Formula  Symmetry  Case  Functional  Remark  Result  expt.
SbAs  R3m  -  PBEsol  -  volume 25.1 Å³/atom  SbAs (R-3m): volume 25.35 Å³/atom (diffraction)
calcite-type CdCO3  -  -  vdW-DF2  -  G (polycrystalline average) 32.0 GPa; E_iso 85.6 GPa; Poisson's ratio of a randomly oriented polycrystal 0.337; elastic tensor component C11 162 GPa; elastic tensor component C12 80.1 GPa; elastic tensor component C13 64.9 GPa  -
wurtzite CdSe  -  using r2SCAN+D4 cell and atomic positions  r2SCAN  of the electrons alone, at long wavelengths  refractive index n 2.52; linear birefringence 0.0162  refractive index 2.6 (300 K, near the band gap, on its long-wavelength side), size of the birefringence 0.0195 (single crystal, at 2600 nm)
GdNi  Cmcm  -  MACE-MPA-0 (a learned potential that was trained on PBE), at its own relaxed structure and not DFT's  -  volume 20.7 Å³/atom  volume 20.62 Å³/atom (diffraction)
GdAlO3 perovskite  Pnma  -  B3LYP  -  volume 10.6 Å³/atom  volume 10.38 Å³/atom (295 K, diffraction)
Mn2SiO4  Pnma  -  PBE  -  volume 11.8 Å³/atom  volume 11.62 Å³/atom (diffraction)
AlB2-type ScB2  P6/mmm  -  LAK  -  ΔHf -0.86 eV per atom  formation enthalpy -307 kJ/mol (AlB2 type, solution calorimetry)
TmAu3  Pmmn  -  rev-vdW-DF2  -  ΔHf -0.77 eV per atom  -
cubic SrCl2  -  -  r2SCAN  -  TO phonon wavenumber at the Brillouin zone centre 140 cm-1  zone-centre TO phonon 148 cm⁻¹ (fluorite, 298 K)
perovskite RbCoF3  -  after r2SCAN+U structural relaxation  r2SCAN+U with independent particles and r2SCAN+U's gap, at 589 nm  -  refractive index n 1.59; linear birefringence 0.000904  refractive index 1.504 (powder, at 589 nm, grain immersion)
TlPbI3  Cmcm  -  r2SCAN0  -  calculated direct gap Eg^dir 3.75 eV  optical gap 2.17 eV (at an unstated temperature, by optical absorption, on a single crystal)
Au2HfAl  Fm-3m  -  LDA  -  ΔHf -0.56 eV per atom  -